Computed values

Crystal  Space group  System  expt.  Functional  Result
trigonal LaSc  P3̄m1  -  -  PBEsol  volume 29 Å³ per atom
orthorhombic Cu₂SiS₃  Cmc2₁  under biaxial strain of -3% in the (001) plane  unstrained Cu2SiS3 (Cc): band gap 2.56 eV (powder)  mTASK  theoretical smallest direct gap 2.123 eV
Al2BiAsTe4  P2/m  -  -  MS2  density of states within about 0.2 eV of the Fermi level 0.442 states/eV per atom
tetragonal TaHfVO₆  P4₂nm  -  -  r²SCAN  theoretical band gap 0.7 eV